Calculated properties

Q: What does rVV10 give for a sheet of PbZnO2 in P4mm (4 layers) (remark: doubtful)?
A: The work function is 4.68 eV.

Task: estimate the LDA result for the (010) surface of C54 TiSi2 in Fddd (10.2 Å film).
Answer: work function 4.85 eV
Experiment gives TiSi2 (Fddd) a work function of 3.95 eV.

Q: What does GGA-PBE give for monoclinic NiCoB2(100) surface in P21/m, monoclinic (3.7 Å film)?
A: The work function is 4.90 eV.

Q: What does LDA give for ThCr2Si2-type Ir2YSi2(100) surface (10.0 Å film)?
A: The work function is 4.65 eV.

Task: estimate the r²SCAN result for orthorhombic WTaN2(100) surface in Pmn21, orthorhombic (4.6 Å film).
Answer: work function 3.43 eV

Task: estimate the GGA-PBE result for the (010) surface of SrGa2Al2 in C2/m (4.4 Å film).
Answer: work function 3.96 eV

Q: What does LDA give for hcp Ag(0001) surface (11.8 Å film)?
A: The work function is 4.93 eV.
When Ag (fcc polycrystalline, Fm-3m) is measured, the work function is 4.4 eV (UPS).

Task: estimate the GGA-PBEsol result for orthorhombic Ni2Ti2GeSi(100) surface in Pmn21, orthorhombic (7.3 Å film).
Answer: work function 4.50 eV